DFT results

formula; space group; lab value; theory; cell volume per atom [Å³ per atom]
Co₂BPSe₆; P2₁/m; -; r2SCAN+rVV10; 19
B6C; R-3m; B6C (Cmcm): volume 8.21 Å³/atom (diffraction); DFT (r2SCAN); 7